| Crystal | Space group | Functional | Result | measured |
|---|---|---|---|---|
| RhBiSr₃O₆ | R3̄c | HSE06 hybrid DFT | theoretical minimum direct energy gap 3.12 eV; bandgap calculated with spin–orbit coupling (SOC) 2.63 eV; theoretical E_g^dir (with SOC) 2.63 eV | - |
| In₂CdGeN₄ | I4̄2m | HSE06 hybrid DFT | theoretical minimum direct energy gap 1.15 eV; bandgap calculated with spin–orbit coupling (SOC) 1.15 eV | - |
| antimony(V) chloride | P6₃/mmc | HSE06 hybrid DFT | theoretical minimum direct energy gap 2.85 eV; bandgap calculated with spin–orbit coupling (SOC) 2.83 eV; theoretical E_g^dir (with SOC) 2.83 eV | - |
| ZrPb₃Li₂Se₆ | C2/m | r2SCAN+rVV10 | theoretical minimum direct energy gap 1.13 eV; bandgap calculated with spin–orbit coupling (SOC) 0.84 eV | - |
| Ba2BiTaO6 | R-3 | HSE06 hybrid DFT | theoretical minimum direct energy gap 3.65 eV; bandgap calculated with spin–orbit coupling (SOC) 2.98 eV; theoretical E_g^dir (with SOC) 3.01 eV | Ba2BiTaO6 (R-3): band gap 3.2 eV (film, 40 nm, optical absorption) |
| β-magnesium molybdate | - | GW (G₀W₀@r2SCAN) | theoretical minimum direct energy gap 6.55 eV; quasi-particle pole strength at the valence band top 0.76; quasiparticle weight at the conduction band minimum 0.80; bandgap calculated with spin–orbit coupling (SOC) 6.50 eV; theoretical E_g^dir (with SOC) 6.54 eV | optical gap 4.97 eV (the energy at which the edge's Urbach tails converge, from 100 to 500 K, by optical absorption, on a single crystal) |
| C5H6F6O2 | P1 | HSE06 hybrid DFT | theoretical minimum direct energy gap 7.76 eV; bandgap calculated with spin–orbit coupling (SOC) 7.71 eV | - |
| ordered ZnSnSb₀.₅P₁.₅ | C2 | HSE06 hybrid DFT | theoretical minimum direct energy gap 1.06 eV; bandgap calculated with spin–orbit coupling (SOC) 0.99 eV; theoretical E_g^dir (with SOC) 0.99 eV | - |
| PtCuSbSe₃ | P2₁2₁2₁ | HSE06 hybrid DFT | theoretical minimum direct energy gap 1.06 eV; bandgap calculated with spin–orbit coupling (SOC) 0.94 eV; theoretical E_g^dir (with SOC) 0.97 eV | - |
| ordered K₁.₅Na₀.₅CoCl₄ | P3̄m1 | HSE06 hybrid DFT | theoretical minimum direct energy gap 4.61 eV | - |
| PuPtAgO₆ | P3̄1c | HSE06 hybrid DFT | theoretical minimum direct energy gap 0.99 eV | - |
| C₅H₇N₃OS₂ | P1̄ | r2SCAN+rVV10 | theoretical minimum direct energy gap 3.04 eV | - |
| SrCs₃Ge₂Cl₉ | P3̄m1 | HSE06 hybrid DFT | theoretical minimum direct energy gap 3.28 eV; bandgap calculated with spin–orbit coupling (SOC) 3.22 eV | - |
| C8H6AgNO2 | P21/c | HSE06 hybrid DFT | theoretical minimum direct energy gap 3.44 eV; bandgap calculated with spin–orbit coupling (SOC) 3.37 eV | - |
| Li2MgHgF8 | Cmmm | HSE06 hybrid DFT | theoretical minimum direct energy gap 1.53 eV; bandgap calculated with spin–orbit coupling (SOC) 1.44 eV | - |
| SrSe3 | P21 | r2SCAN+rVV10 | theoretical minimum direct energy gap 1.45 eV | - |